Computed values

r2SCAN meta-GGA gives Cr2MnGe (No. 225) a max. atomic moment of 3.48 μB, a μ_0M_s of 0.22 T, an absolute value of the spin polarization at EF of 92 % and a min(E_non-FM) − EFM of -244 meV per magnetic atom.

r2SCAN+U+rVV10 gives CoSnO4 (Pnma) (remark: the magnetic order is undecided) a max. atomic moment of 0.90 μB, a μ_0M_s of 0.18 T and a min(E_non-FM) − EFM of 0.0 meV per magnetic atom.

r2SCAN meta-GGA predicts that Mn5Fe2S8 (No. 41) has a max. atomic moment of 4.07 μB, a μ_0M_s of 0.55 T and a min(E_non-FM) − EFM of -342 meV per magnetic atom.

r2SCAN meta-GGA predicts that Co4Sn5 (C2/m) has a max. atomic moment of 1.57 μB, a μ_0M_s of 0.00 T, an absolute value of the spin polarization at EF of 0.00 % and a min(E_non-FM) − EFM of -5 meV per magnetic atom.

HSE06 hybrid DFT gives Cu2FeAlTe4 (No. 115) a max. atomic moment of 3.70 μB and a μ_0M_s of 0.00 T.

r2SCAN meta-GGA gives Y4Co9Ni4Cu4Al3 (No. 191) (remark: the magnetic order is undecided) a max. atomic moment of 1.75 μB, a μ_0M_s of 0.00 T, an absolute value of the spin polarization at EF of 0.00 % and a min(E_non-FM) − EFM of -10.3 meV per magnetic atom.

r2SCAN meta-GGA predicts that Ni3Pd13Te2 (No. 123) has a max. atomic moment of 1.38 μB, a μ_0M_s of 0.07 T and an absolute value of the spin polarization at EF of 9 %.

r2SCAN meta-GGA predicts that Nb2MnPd (No. 139) (remark: the magnetic order is undecided) has a max. atomic moment of 3.48 μB, a μ_0M_s of 0.00 T and an absolute value of the spin polarization at EF of 0.00 %.

r2SCAN+U gives Y2Mn2O5 (No. 55) a max. atomic moment of 4.25 μB, a μ_0M_s of 0.00 T and a min(E_non-FM) − EFM of -24 meV per magnetic atom.

r2SCAN meta-GGA gives Ti6MnGe (Pmma) a max. atomic moment of 3.54 μB, a μ_0M_s of 0.00 T and an absolute value of the spin polarization at EF of 0.00 %.

r2SCAN meta-GGA predicts that NaBa4YIr2O12 (No. 166) (remark: the magnetic order is undecided) has a max. atomic moment of 1.12 μB and a μ_0M_s of 0.00 T.

r2SCAN meta-GGA gives CaCo2P2 (No. 139) a max. atomic moment of 0.74 μB, a μ_0M_s of 0.23 T, an absolute value of the spin polarization at EF of 21 % and a min(E_non-FM) − EFM of 4 meV per magnetic atom. Measurements on CaCo2P2 (I4/mmm) find an ordered moment of 0.32 μB (collapsed tetragonal, powder, for Co, neutron diffraction).

r2SCAN+rVV10 predicts that NiSnSb2S6 (P21/c) has a max. atomic moment of 1.37 μB, a μ_0M_s of 0.00 T and a min(E_non-FM) − EFM of -13 meV per magnetic atom.

r2SCAN+U gives Ni3SiO5 (No. 62) a max. atomic moment of 1.68 μB, a μ_0M_s of 0.00 T and a min(E_non-FM) − EFM of -10 meV per magnetic atom.

GGA-PBEsol predicts that orthorhombic chromium(III) nitride (No. 59) has a max. atomic moment of 1.87 μB, a μ_0M_s of 0.00 T, an absolute value of the spin polarization at EF of 0.00 % and a min(E_non-FM) − EFM of -265 meV per magnetic atom. As measured, CrN (phase not stated) has an ordered moment of 2.36 μB (for Cr, 4.2 K, low-temperature distorted phase, neutron diffraction).

r2SCAN+rVV10 predicts that LuMgTiH7 (No. 166) has a max. atomic moment of 0.65 μB, a μ_0M_s of 0.00 T, an absolute value of the spin polarization at EF of 0.00 % and a min(E_non-FM) − EFM of -28.5 meV per magnetic atom.

r2SCAN meta-GGA gives KNi5Cu3 (No. 194) (remark: the magnetic order is undecided) a max. atomic moment of 0.52 μB, a μ_0M_s of 0.00 T, an absolute value of the spin polarization at EF of 0.00 % and a min(E_non-FM) − EFM of 0.0 meV per magnetic atom.

r2SCAN+rVV10 predicts that La2Ni2Se5 (No. 36) has a max. atomic moment of 1.38 μB and a μ_0M_s of 0.00 T.

r2SCAN+U predicts that BaCoInO4 (No. 4) has a max. atomic moment of 2.82 μB and a μ_0M_s of 0.00 T.

r2SCAN meta-GGA gives V2GaSn (No. 65) a max. atomic moment of 1.99 μB, a μ_0M_s of 0.00 T and an absolute value of the spin polarization at EF of 0.00 %.

r2SCAN meta-GGA predicts that CsKCoH3 (No. 147) (remark: the magnetic order is undecided) has a max. atomic moment of 1.65 μB, a μ_0M_s of 0.01 T, an absolute value of the spin polarization at EF of 62 % and a min(E_non-FM) − EFM of -1 meV per magnetic atom.

r2SCAN meta-GGA predicts that MnPdGa4 (No. 131) has a max. atomic moment of 2.68 μB, a μ_0M_s of 0.00 T, an absolute value of the spin polarization at EF of 0.00 % and a min(E_non-FM) − EFM of -206.6 meV per magnetic atom.

r2SCAN meta-GGA predicts that BaCo4Pt2 (No. 147) (remark: the magnetic order is undecided) has a max. atomic moment of 2.01 μB, a μ_0M_s of 0.72 T, an absolute value of the spin polarization at EF of 60 % and a min(E_non-FM) − EFM of 0.0 meV per magnetic atom.

r2SCAN meta-GGA gives LaF (lanthanum monofluoride) (No. 164) (remark: the magnetic order is undecided) a max. atomic moment of 0.40 μB, a μ_0M_s of 0.03 T and an absolute value of the spin polarization at EF of 2 %.

revTPSS gives Nb2WMn (No. 225) (remark: the magnetic order is undecided) a max. atomic moment of 0.17 μB, a μ_0M_s of 0.02 T, an absolute value of the spin polarization at EF of 3 % and a min(E_non-FM) − EFM of 0.0 meV per magnetic atom.

r2SCAN meta-GGA gives Ba3YN3 (No. 1) (remark: the magnetic order is undecided) a max. atomic moment of 0.25 μB, a μ_0M_s of 0.01 T, an absolute value of the spin polarization at EF of 6 % and a min(E_non-FM) − EFM of -4 meV per magnetic atom.

r2SCAN meta-GGA gives Ti11CrGa6 (No. 162) (remark: the magnetic order is undecided) a max. atomic moment of 1.71 μB.

r2SCAN meta-GGA gives FeCo2 (No. 164) a max. atomic moment of 2.91 μB, a μ_0M_s of 2.27 T, an absolute value of the spin polarization at EF of 60 % and a min(E_non-FM) − EFM of 254 meV per magnetic atom.

r2SCAN meta-GGA predicts that Cr2Cu5Ga3 (No. 160) has a max. atomic moment of 3.22 μB, a μ_0M_s of 0.00 T, an absolute value of the spin polarization at EF of 0.00 % and a min(E_non-FM) − EFM of -465 meV per magnetic atom.

r2SCAN meta-GGA predicts that MnCo2Sn3 (Cmmm) has a max. atomic moment of 3.32 μB, a μ_0M_s of 0.00 T, an absolute value of the spin polarization at EF of 0.00 % and a min(E_non-FM) − EFM of -10 meV per magnetic atom.

r2SCAN meta-GGA gives In3O5 (No. 1) a max. atomic moment of 0.59 μB, a μ_0M_s of 0.00 T and a min(E_non-FM) − EFM of -29 meV per magnetic atom.

r2SCAN+U predicts that ilmenite-type CoMnO3 has a max. atomic moment of 2.58 μB, a μ_0M_s of 0.00 T and a min(E_non-FM) − EFM of -52.4 meV per magnetic atom. In experiments on it, the saturation magnetisation is 0.161 T (ilmenite, 298 K).